{"formula": "LaN2Re", "sg": "I-42d", "xc": "GGA-PBE", "ΔEf [eV per atom]": -0.40}
{"formula": "Au2Be2Cr3O12", "sg": "C2", "xc": "GGA-PBE", "total magnetic moment per atom [μB/atom]": 0.00}
{"formula": "NaNi2S2", "sg": "I4/mmm", "xc": "r²SCAN", "cell volume per atom [Å³ per atom]": 16.3}
{"formula": "Ta2CuSnAs4", "sg": "I-42m", "xc": "r²SCAN", "cell volume per atom [Å³ per atom]": 24.6}
{"formula": "Ga2Ge3Os3", "sg": "P-1", "xc": "r²SCAN", "ΔEf [eV per atom]": -0.08}
{"formula": "MgTa2O4", "sg": "Pnnm", "xc": "r²SCAN", "modulus of rigidity (G) [GPa]": 131, "Young's modulus [GPa]": 320}
{"formula": "ordered Mg0.5Cd0.5S", "sg": "F-43m", "xc": "HSE", "calculated E_gap [eV]": 3.04}
{"formula": "AuIn2", "sg": "Fmm2", "experiment": "AuIn2 (Fm-3m): volume 22.91 Å³/atom (diffraction)", "xc": "r²SCAN", "cell volume per atom [Å³ per atom]": 24.8}